Calculated properties

When 4H-Ge is calculated with LDA, the volume is 22.6 Å³/atom. When Ge (Fd-3m) is measured, the volume is 22.63 Å³/atom (298 K, diffraction).

We ran GGA-PBE on beta-Si₃N₄ (under 8 GPa pressure) and found that its volume is 10.3 Å³/atom. When Si3N4 (P63/m) at ambient pressure is measured, the volume is 10.39 Å³/atom (150 K, diffraction).

When Rb3Co2Ta3O12 (space group P-62m) is calculated with PBE+U, the lattice constant a is 9.596 Å and the lattice constant c is 3.948 Å.

We ran PET-MAD-S 1.6 (machine-learned potential) on NbTaSb₂O₁₀ (space group Pm, #6) (under biaxial strain of -2.4% in the (001) plane) and found that its volume is 13.3 Å³/atom.

We ran GGA-PBEsol on ZnNi₄Mn₂Ge (space group C2/m, #12) (+1.2% uniaxial strain parallel to [001]) and found that its lattice constant a is 7.625 Å, its lattice constant b is 3.721 Å, its lattice constant c is 7.499 Å, its density is 8.656 g/cm³, its mean distance to the nearest neighbour is 2.480 Å and its shortest distance from Mn to its first shell of neighbours is 2.473 Å.

We ran GGA-PBEsol on Ir₃La (space group R-3m, #166) and found that its density of states within about 0.4 eV of the Fermi level is 0.894 states/eV per atom.

We ran GGA-PBE on a freestanding sheet of BiSbS₃ (in-plane strain: +3%, biaxial) (remark: doubtful) and found that its ionization potential is 6.26 eV.

When MgPbSeTe (space group R3m, #160) is calculated with HSE06, the calculated smallest direct gap is 1.486 eV.